Calculated properties

[vdW-DF-cx] Ga₂Ir₂MgSc, (112̄0)-oriented film, thickness ~9 Å, In replacing the outermost Ga atoms (remark: doubtful): N(E) within ~0.2 eV of E_F = 0.383 states/eV per atom
[HSE06] tetragonal Fe₃MnSe₄ [P4̄2m], tellurium substituting for selenium, 1 out of 16 (remark: doubtful: it includes the strain energy of another functional's geometry): energy of substitution = 0.49 eV
[PBEsol] cubic Cr₄CuSe₈Zn [F4̄3m]: D_calc = 5.854 g/cm³, average nearest-neighbor distance ⟨d_NN⟩ = 2.417 Å, unit-cell parameter a = 10.32 Å, average distance between Cu and its 4 nearest neighbours = 2.368 Å, average distance between Zn and its 4 nearest neighbours = 2.415 Å
[rev-vdW-DF2] hexagonal Ga₂HfPd₄Sc [P6̄m2], neutral oxygen in an interstitial position, 32-atom supercell, elemental reference states (remark: doubtful: it includes the strain energy of another functional's geometry): formation energy = -2.96 eV
[r²SCAN] orthorhombic P₃Rb₂ [Fmmm], neutral phosphorus vacancy (site 1 of 2), in the phosphorus-rich limit, using a cell of 30 atoms: formation energy = 1.46 eV
[PBEsol+D3(BJ)] CdGePAs [Cc] (remark: doubtful: the gap is so narrow that the bands may be inverted): electron effective mass = 0.03 m_0
[PBEsol] triclinic Ag₆Al₂Ga₄S₇Se₅ [P1]: hole effective mass m_h* harmonically averaged over directions = 0.355 m_0, Ag₃Ga₂AlSe₆–Ag₃Ga₂AlS₆ mixing energy (I4̄ endmembers as reference) = 6.711 meV per atom
[PBEsol] monoclinic AlLaNi [P2₁/c], zinc substituting for aluminum, 1 out of 8: N(E) within ~0.4 eV of E_F = 0.656 states/eV per atom
[HISS] MgPb2S2Se [P-3m1], (11-20) surface, 8.1 Å film: theoretical E_g^dir = 2.651 eV
[revTPSS] hexagonal Co₉Fe [P6̄m2], nickel substituting for cobalt (site 5 of 5), with 11.1% nickel: N(E) within ~0.4 eV of E_F = 0.888 states/eV per atom, spin polarization near the Fermi level = -62.03 %, total magnetization of the cell = 16.62 μB, largest local spin magnetic moment μ_spin = 2.490 μB
[r²SCAN] monoclinic AsIrSb (001) [P2₁/c], 8.8 Å thick layer: theoretical energy gap = 0.00 eV; vs measured: bulk AsIrSb (phase not stated): band gap 0.4 eV (ceramic, thermal gap, approximate, from data up to 800 K, resistivity vs temperature)
[HSE06] tetragonal Au₂CuSc₃ (110) [P4/mmm], 11.7 Å thick layer: workfunction = 3.74 eV
[r2SCAN+SOC] HfTa2MoC3 [R3m], (11-20) surface, 4.7 Å film (remark: doubtful: it includes the strain energy of another functional's geometry): surface energy σ = 3.36 J m⁻²
[PBEsol] tetragonal Au₂BaGaGe (100) [P4/nmm], 6.9 Å thick layer: workfunction = 3.52 eV
[HSE06+D3(BJ)] HgI₂Mg, (112̄0)-oriented film, ≈8-Å-thick layer, indices in the ordered crystal's lattice basis: theoretical energy gap = 2.48 eV
[PBEsol] tetragonal AgAu₂Nb [P4/mmm]: N(E) within ~0.2 eV of E_F = 0.585 states/eV per atom, average Fermi velocity = 5.926 10⁵ m/s, polycrystalline shear modulus in the Voigt-Reuss-Hill approximation = 50.27 GPa, modulus of elasticity (Hill average) = 137.0 GPa, elastic tensor component C11 = 224.6 GPa, elastic tensor component C12 = 122.2 GPa
[MS1] A15 AuV₃, magnesium substituting for gold, 1 out of 8: N(E) within ~0.4 eV of E_F = 1.206 states/eV per atom
[r²SCAN] monoclinic AlN₂Sc [Pm], silicon substituting for nitrogen (site 3 of 6), 1 out of 12: unit-cell parameter a = 5.295 Å, unit cell dimension b = 3.183 Å, c-axis lattice parameter = 7.664 Å, mean dopant-site bond length (CN = 6) = 2.392 Å, relative change in volume per atom = 9.242 %
[r2SCAN+rVV10] half-Heusler MnPtSn: N(E) within ~0.4 eV of E_F = 0.523 states/eV per atom, spin polarization near the Fermi level = -16.59 %, largest local spin magnetic moment μ_spin = 4.025 μB; vs measured: ordered moment 3.52 μB (cubic half-Heusler, for Mn, 2 K, powder neutron diffraction)
[r²SCAN] pyrochlore-type In₂O₇Si₂, hydrogen substituting for oxygen (4-fold site), 1 out of 28: unit-cell parameter a = 9.430 Å, mean dopant-site bond length (CN = 4) = 2.011 Å, relative change in volume per atom = -0.046 %
[r²SCAN] monoclinic Cs₂H₅N (010) [Cm], 10.9 Å thick layer: conduction band minimum below the vacuum level = 0.41 eV
[vdW-DF-cx] monoclinic AgCoF₄ [P2/m], zinc substituting for cobalt, 1 out of 4 (remark: doubtful: it includes the strain energy of another functional's geometry): energy of substitution = -1.48 eV
[SevenNet-l3i5 (machine-learned potential)] tetragonal Bi₃InTe₄ [I4/mmm] (remark: without LO-TO splitting): highest Γ-point phonon frequency = 90 cm^-1
[LDA] Li2CN2 [I4/mmm], (100) surface, 3.7 Å film (remark: doubtful: it includes the strain energy of another functional's geometry): surface energy σ = 0.44 J m⁻²
[PET-OMat-S (machine-learned potential)] In3GaTe3Se [Cm]: incompressibility = 18 GPa
[PBEsol] Ti2W [P21/m], (010) surface, 6.7 Å film: N(E) within ~0.2 eV of E_F = 1.421 states/eV per atom
[RPA@r2SCAN] hexagonal Al₃Nb₂Rh [P6₃/mmc]: formation energy per atom = -0.62 eV atom⁻¹
[PBEsol+DMFT] orthorhombic O₃TiY: largest persistent d-electron local moment in the paramagnet = 0.818 μB, highest instantaneous on-site magnetic moment of the d electrons = 1.341 μB
[PBEsol] MoSeTe₃W, isolated sheet (remark: doubtful): ionisation energy = 4.79 eV
[r2SCAN+D3(BJ)] VNi2Te3 [P21/m], neutral Ni vacancy (8-fold site), 24-atom cell: N(E) within ~0.4 eV of E_F = 0.635 states/eV per atom
[PBEsol] cubic NiRuSc₂ [Fm3̄m]: N(E) within ~0.2 eV of E_F = 0.431 states/eV per atom, average Fermi velocity = 4.358 10⁵ m/s, polycrystalline shear modulus in the Voigt-Reuss-Hill approximation = 60.20 GPa, modulus of elasticity (Hill average) = 158.0 GPa, elastic tensor component C11 = 216.9 GPa, elastic tensor component C12 = 101.6 GPa
[r²SCAN] tetragonal AlRu₂Si [P4/mmm]: unit-cell parameter a = 2.934 Å, c-axis lattice parameter = 5.907 Å, D_calc = 8.399 g/cm³, average nearest-neighbor distance ⟨d_NN⟩ = 2.525 Å, min. internuclear distance = 2.504 Å